Simulation summary

Compound, Space group, System, Functional, Remark, Result, experiment
CuInTe2 (copper indium telluride), #31, (001) plane strained biaxially by +3%, DFT (r2SCAN), -, cell volume per atom 31.1 Å^3/atom, unstrained CuInTe2 (I-42d): volume = 29.33 Å³/atom (diffraction)
Mg2Co10As3P, C2, -, DFT (r2SCAN), doubtful: it relaxed to a cell whose proportions differ from the given one's by over 8%, net magnetization 0.75 μB/atom, -